First-principles data

Q: What does DFT (r2SCAN) give for PbAl$_{7}$Ga$_{7}$CdAs$_{16}$ in C2?
A: The formation energy per atom is -0.5 eV atom⁻¹.

Q: What does r2SCAN+rVV10 give for ZnInO$_{4}$B in Pnma?
A: The formation energy per atom is -2.1 eV atom⁻¹.

Task: estimate the r2SCAN+U+rVV10 result for V$_{4}$Li$_{2}$O$_{11}$ in C2/m.
Answer: formation energy per atom -2.3 eV atom⁻¹

Q: What does r2SCANh give for InAg$_{23}$BAs$_{7}$S$_{32}$ in P1?
A: The formation energy per atom is -0.2 eV atom⁻¹.

Experimentally, Ce2MnN3 (Immm) has a formation enthalpy of -928 kJ/mol (oxide-melt drop solution calorimetry).
Q: What does r2SCAN+rVV10 give for Ce2MnN3 in Immm?
A: The formation energy per atom is -1.5 eV atom⁻¹.

Task: estimate the DFT (r2SCAN) result for Re$_{4}$TiN$_{3}$ in P$\bar{6}$m2.
Answer: formation energy per atom -0.5 eV atom⁻¹

Q: What does DFT (r2SCAN) give for In$_{3}$Pt$_{6}$Ca$_{13}$Ba$_{2}$ in C2/m?
A: The formation energy per atom is -0.8 eV atom⁻¹.

Task: estimate the hybrid DFT (HSE06) result for ZnBa$_{2}$TeO$_{6}$ in Fm$\bar{3}$m.
Answer: formation energy per atom -2.0 eV atom⁻¹

Q: What does r2SCAN+rVV10 give for rubidium tetrathiomolybdate (Rb$_{2}$MoS$_{4}$) in Pnma?
A: The formation energy per atom is -1.1 eV atom⁻¹.

Q: What does DFT (PBEsol) give for CsSc3Te4 in P-3m1?
A: The formation energy per atom is -1.2 eV atom⁻¹.

Q: What does HSE06+D3 give for SnGa$_{8}$Mg$_{7}$Se$_{12}$S$_{8}$ in Pm (no spin)?
A: The formation energy per atom is -1.1 eV atom⁻¹.

Q: What does DFT (r2SCAN) give for LiCdAlP2 in P-4m2?
A: The formation energy per atom is -0.5 eV atom⁻¹.

Q: What does r2SCAN+rVV10 give for Mo$_{3}$Na$_{3}$Sb$_{2}$As in P2$_{1}$/m (no spin)?
A: The formation energy per atom is -0.3 eV atom⁻¹.

Task: estimate the DFT (r2SCAN) result for NiCs$_{2}$Sb$_{2}$ in Cmcm.
Answer: formation energy per atom -0.5 eV atom⁻¹

Q: What does DFT (r2SCAN) give for Ba20O19(O2) in I4/m?
A: The formation energy per atom is -2.7 eV atom⁻¹.

Task: estimate the r2SCANh result for Ag$_{32}$O$_{16}$N$_{15}$HS$_{8}$ in P1.
Answer: formation energy per atom 0.0 eV atom⁻¹